DFT results

Formula & Space group & Case & Theory & Remark & Result & experimental value \\
\hline
ordered AlP$_{0.5}$As$_{0.5}$ & No. 160 & neutral As self-interstitial, 28-site supercell & GGA-PBEsol & doubtful & calculated widest gap in the density of states around E$_F$ 0.615 eV & - \\
Mg2 O8 Zr3 & No. 186 & neutral O-site vacancy (next to 1 Mg and 3 Zr), 26-site supercell & GGA-PBE & - & calculated widest gap in the density of states around E$_F$ 1.929 eV; calculated energy of the lowest unoccupied state relative to the highest occupied state 1.504 eV & - \\
Mg2 S3 Se1 Zn2 & No. 156 & neutral Mg on the Zn site (next to 1 S and 3 Se), 32-site supercell & HSE06@PBE & - & calculated widest gap in the density of states around E$_F$ 3.116 eV; calculated energy of the lowest unoccupied state relative to the highest occupied state 3.116 eV & - \\
Ge2 Hf1 O8 Zr1 & No. 82 & neutral Ge-site vacancy (site 1 of 2), 24-site supercell & GGA-PBE & - & calculated widest gap in the density of states around E$_F$ 3.242 eV; calculated energy of the lowest unoccupied state relative to the highest occupied state 0.407 eV & - \\
2H-SnS2 & P-3m1 & N substituting for S, under +1.6% of biaxial strain in the (0001) plane, 1 in 18 & HSE06@PBE & doubtful & calculated widest gap in the density of states around E$_F$ 1.262 eV & undoped SnS2 (P-3m1): band gap = 2.17 eV \\
Ba1 O4 Sr1 Ti1 & No. 107 & neutral Ba on the Sr site, 35-site supercell & GGA-PBEsol & - & calculated widest gap in the density of states around E$_F$ 1.882 eV; calculated energy of the lowest unoccupied state relative to the highest occupied state 1.882 eV & - \\
Al2 In1 N3 & No. 8 & neutral N-site vacancy (site 1 of 6), 36-site supercell & r²SCAN & - & calculated widest gap in the density of states around E$_F$ 2.809 eV; calculated energy of the lowest unoccupied state relative to the highest occupied state 0.000 eV & - \\
CsKBrI & Pmm2 & neutral Br vacancy, under +1% of biaxial strain in the (100) plane (on the ordered crystal's own axes), 32-atom cell & PBEsol+D3(BJ) & doubtful: the moment doesn't fit the electron count, so bands are partly filled on this k-mesh & calculated widest gap in the density of states around E$_F$ 3.593 eV; calculated energy of the lowest unoccupied state relative to the highest occupied state 0.000 eV & - \\
Cd2 Hg1 S4 Zn1 & No. 156 & - & LDA & - & calculated widest gap in the density of states around E$_F$ 0.726 eV; calculated energy of the lowest unoccupied state relative to the highest occupied state 0.726 eV & - \\
Al3 Ga1 In2 N6 & No. 8 & neutral Ga on the Al site (site 3 of 3), 36-site supercell & HSE06@PBE & - & calculated widest gap in the density of states around E$_F$ 2.575 eV; calculated energy of the lowest unoccupied state relative to the highest occupied state 2.575 eV & - \\
ordered Sn$_{1.5}$Ge$_{1.5}$N$_4$ & No. 6 & N-site C (site 1 of 8), C doping level: 12.5% & LDA & - & calculated widest gap in the density of states around E$_F$ 0.395 eV; calculated energy of the lowest unoccupied state relative to the highest occupied state 0.000 eV & - \\
H2 Mg1 Mo1 O5 & No. 2 & - & r²SCAN & - & calculated widest gap in the density of states around E$_F$ 4.447 eV; calculated energy of the lowest unoccupied state relative to the highest occupied state 4.447 eV & - \\
SiO$_2$ (silicon dioxide) & No. 5 & Si-site Ga (site 2 of 3), 1 in every 8 substituted & GGA-PBEsol & - & calculated widest gap in the density of states around E$_F$ 5.321 eV; calculated energy of the lowest unoccupied state relative to the highest occupied state 0.000 eV & undoped SiO2 (phase not stated): band gap = 9.0 eV (300 K) \\
Cl1 Na3 O1 & No. 221 & Cl-site Se, 1 in every 8 substituted & HSE & - & calculated widest gap in the density of states around E$_F$ 3.019 eV; calculated energy of the lowest unoccupied state relative to the highest occupied state 0.440 eV; M$_{tot}$ per cell 1 μ_B; max. atomic spin moment m$_s$ 0.245 μ_B & - \\
chalcopyrite AgInSe2 & I-42d & neutral Cu interstitial, 32-atom cell & r²SCAN & - & calculated widest gap in the density of states around E$_F$ 0.260 eV; calculated energy of the lowest unoccupied state relative to the highest occupied state 0.000 eV & undoped AgInSe2 (chalcopyrite, I-42d): band gap = 1.24 eV (300 K) \\
Bi3SbTe6 & - & sheet & HSE06@PBE & - & calculated widest gap in the density of states around E$_F$ 1.237 eV; calculated energy of the lowest unoccupied state relative to the highest occupied state 1.237 eV & - \\
Ag3AsS3 & R3c & neutral Ag-on-As antisite, 28-atom cell & GGA-PBEsol & doubtful: the moment doesn't fit the electron count, so bands are partly filled on this k-mesh & calculated widest gap in the density of states around E$_F$ 0.795 eV; calculated energy of the lowest unoccupied state relative to the highest occupied state 0.000 eV & undoped Ag3AsS3 (proustite, R3c): band gap = 1.85 eV (powder, diffuse reflectance spectroscopy) \\
α-Si3N4 & P31c & - & PW91 & - & calculated widest gap in the density of states around E$_F$ 4.702 eV; calculated energy of the lowest unoccupied state relative to the highest occupied state 4.702 eV & optical gap = 5.6 eV (powder, diffuse reflectance edge) \\
Mo1 Se1 Te1 & No. 187 & Se-site Cl, 1 in every 8 substituted & rev-vdW-DF2 & - & calculated widest gap in the density of states around E$_F$ 0.416 eV; calculated energy of the lowest unoccupied state relative to the highest occupied state 0.000 eV & - \\
Al4 As5 B1 & No. 8 & neutral As-site vacancy (site 3 of 5), 30-site supercell & HSE & - & calculated widest gap in the density of states around E$_F$ 0.445 eV; calculated energy of the lowest unoccupied state relative to the highest occupied state 0.000 eV & - \\
Ge1 S2 Sb2 Te2 & No. 160 & - & MS2 & - & calculated widest gap in the density of states around E$_F$ 0.376 eV; calculated energy of the lowest unoccupied state relative to the highest occupied state 0.376 eV & - \\
Al4 In4 N12 Sc1 Y3 & No. 156 & - & GGA-PBEsol & - & calculated widest gap in the density of states around E$_F$ 1.509 eV; calculated energy of the lowest unoccupied state relative to the highest occupied state 1.509 eV & - \\
PtPdSe2S2 & P21 & - & r²SCAN & - & calculated widest gap in the density of states around E$_F$ 0.287 eV; calculated energy of the lowest unoccupied state relative to the highest occupied state 0.287 eV & - \\
B1 Ga2 In1 P4 & No. 25 & Ga-site Zn (site 2 of 2), Zn doping level: 12.5% & r²SCAN & - & calculated widest gap in the density of states around E$_F$ 0.559 eV; calculated energy of the lowest unoccupied state relative to the highest occupied state 0.000 eV & - \\